compound; symmetry; case; method; remark; result; lab value
Sc2HfFe5Co; P-3m1; -; DFT-r2SCAN; -; incompressibility 133 GPa; -
orthorhombic Y2Mo3O12; Pbcn; -; DFT-HSE06; -; computed electronic band gap 5.5 eV; Y2Mo3O12 (phase not stated): optical gap 4.1 eV (undoped, sol-gel sample, absorbs water, optical absorption)
Cu3O4; P-1; (011) surface plane; r²SCAN+U+rVV10; -; E_vac − E_F 6.1 eV; -
CsCu5O3; P-3m1; -; r²SCAN+rVV10; -; γ (most stable face and termination) 0.24 J m⁻²; -
CaCdInOHS3; R-3m; -; r²SCAN with spin-orbit coupling; -; "r2SCAN Rashba fraction of the CBM spin texture 0.00 %; valley splitting at the valence band maximum (r2SCAN) 0.000 meV"; -
Be3MoN4; Pmn21; -; r²SCANh; -; computed electronic band gap 3.5 eV; -
AgAcBaTe3; Pnma; -; r²SCAN+rVV10; -; ΔE_f -1.6 eV atom⁻¹; -
AlAuPd6; I41/amd; (102) surface plane; DFT-r2SCAN; on (102), nearest to Al and Pd; "H2O dissociation barrier relative to the adsorbed molecule at the r2SCAN level 0.39 eV; energy of dissociatively adsorbed H2O with adjacent fragments, using the r²SCAN functional -0.86 eV; transition-state (TS) energy for H2O splitting at the r2SCAN level -0.08 eV"; -
TiTl4O4; I-4; (101) surface plane; DFT-r2SCAN; -; E_surf 0.2 J m⁻²; -
W2CoSn; P4/nmm; (001) surface; DFT-r2SCAN; -; E_surf 0.1 J m⁻²; -
Hf2Ac2O7; Fd-3m; -; DFT-r2SCAN; -; incompressibility 170 GPa; -
Ca3NTe; Pm-3m; -; DFT-r2SCAN; -; volume per atom 23 Å³/atom; -
NbIrSi2; Pbam; -; DFT-r2SCAN; -; ΔE_f -0.7 eV atom⁻¹; -
SnInCu8Y2; P-4m2; -; DFT-r2SCAN; -; "crystallographic density D_x 8.20 g/cm3; decomposition energy ΔE_d (compound minus competing phases) 66 meV atom⁻¹; E_coh 4.01 eV atom⁻¹; N(E_F) 0.39 per eV per atom"; -
TcLa15O16Se4S8; Pm; -; DFT-r2SCAN; -; ΔE_f -3.0 eV atom⁻¹; -
HfCs2I4Br2; C2/m; -; r²SCAN+rVV10; -; volume per atom 41 Å³/atom; -
Ca3Li4Si2N6; C2/m; -; DFT-r2SCAN; -; "crystallographic density D_x 2.86 g/cm3; decomposition energy ΔE_d (compound minus competing phases) 8 meV atom⁻¹; E_coh 4.53 eV atom⁻¹"; -
SrCa2OHF5; R-3m; -; a hybrid's calculation of manganese's light (HSE06 ΔSCF on r²SCAN+U's structure, scaled to measurement); -; Mn²⁺ emission energy 2.44 eV; -
V8Al6NiMgO32; R3; -; r²SCAN+rVV10; -; net magnetization 0.0 μ_B/atom; -
IrPrSi; P4/nmm; (001) surface plane; DFT-r2SCAN; -; E_surf 0.5 J m⁻²; -
double perovskite NbInBa2O6; -; ion: H, by: interstitial, directions: 3; HSE06 (on a learned potential's structures, which DFT didn't relax again where its forces were small, with any size correction from that potential's own relaxations, and in HSE06's lattice); -; HSE06-calculated migration energy E_m for 3D diffusion of H_i 0.41 eV; -
Co4NbTe4; I4/m; -; DFT-r2SCAN; -; "elastic shear modulus 28 GPa; Young modulus 70 GPa"; -
Ga2CaTe4; Cccm; -; r²SCAN+rVV10; -; "elastic shear modulus 18 GPa; Young modulus 45 GPa"; -
HgCu2GeTeS3; Cm; -; DFT-r2SCAN; -; ΔE_f -0.3 eV atom⁻¹; -